Simulation summary

- AgCoF4 in P2_13: PBE+U lattice parameter a 7.231 Å
- B2 AlRu in Pm-3m: DFT-PBEsol mean atomic volume 13 Å^3/atom; vs experiment: volume 13.39 Å³/atom (diffraction)
- HfMoN2 in P-6m2, under uniaxial strain of -3% in the [1-100] direction: DFT-PBE calculated VBM–CBM gap 0.0 eV
- HfZrTi2O8 in Imm2: DFT-PBEsol longest Hf bond length in the first coordination shell 2.085 Å